We ran PET-OMAD-S+D3(BJ) (machine-learned potential) on BaAlSiH (space group P3m1) (biaxially strained by +3% in the (10-10) plane, cell otherwise fixed) (remark: without LO-TO splitting) and found that its highest zone-center phonon frequency is 1217 cm-1. When Pb2TiSnO6 (space group R3m) is calculated with PBEsol+U, the theoretical band gap is 2.56 eV. When PtLi (space group Pm-3m) is calculated with PBEsol (remark: without LO-TO splitting), the highest zone-center phonon frequency is 455 cm-1. When Hf5C2N3 (space group C2/m) (biaxially strained by -4.5% in the (001) plane, cell otherwise fixed) is calculated with PBE, the theoretical band gap is 0.00 eV. We ran revTPSS on ZrV3Si4 (space group Pm) (remark: doubtful: it includes the strain energy of another functional's geometry) and found that its formation energy is -0.57 eV/atom. When wurtzite InP (space group P6_3mc) is calculated with revPBE (remark: without LO-TO splitting), the highest zone-center phonon frequency is 308 cm-1. In the lab, InP (zinc blende (B3), F-43m) shows a highest zone-centre phonon of 306.9 cm⁻¹ (confocal micro-Raman). When GeSi2N4 (space group Cc) (-0.75% biaxial strain in the (001) plane) is calculated with PBEsol, the longest distance from Ge to its first shell of neighbours is 1.839 Å and the strain normal to the (001) plane is 0.460 %. When CaB2SnO6 (space group R-3) is calculated with rSCAN, the mean electron effective mass is 0.68 m_e.